First-principles data

HSE06@PBE predicts that chalcopyrite ZnSiAs₂ (-3% (100) biaxial strain, out-of-plane dimension fixed) has a theoretical smallest direct gap of 1.508 eV. When unstrained ZnSiAs2 (chalcopyrite, I-42d) is measured, the smallest direct gap is 2.12 eV (300 K, A transition, pseudodirect material). DFT-LDA gives PbZnSeTe (R3m) (in the CdZnSeTe lattice) a frequency of the lowest Γ-point optical mode (negative values denote imaginary frequencies) of -28.30 cm-1. GGA-PBE gives BC₂P (P222₁) (-1.2% [100] uniaxial strain) an atomic volume of 8 Å3/atom. r²SCAN gives Al₄Se₃S (P3m1) a CBM effective mass of 0.49 m_e. GFN1-xTB (tight binding) gives zinc-blende CuCl (F-43m) (+0.75% biaxial strain in the (110) plane) (remark: without LO-TO splitting) a highest Γ-point phonon frequency of 217 cm-1. Experiment gives unstrained CuCl (F-43m) a highest zone-centre phonon of 166 cm⁻¹ (4.2 K, inelastic neutron scattering). MACE-MPA-0+D3(BJ) (machine-learned potential) predicts that CdZnGeO₄ (Pmma) has a frequency of the lowest Γ-point optical mode (negative values denote imaginary frequencies) of 23.21 cm-1. RPBE predicts that K₂IBr (P4/mmm) has an atomic volume of 47 Å3/atom. PET-OMAD-S (machine-learned potential) predicts that Mg2STe (P3m1) (+2.4% biaxial strain in the (11-20) plane, other dimensions held) has a strain-induced change in total energy of 8.917 meV atom⁻¹ and an average in-plane normal stress (+ tensile, − compressive) of 2.071 GPa.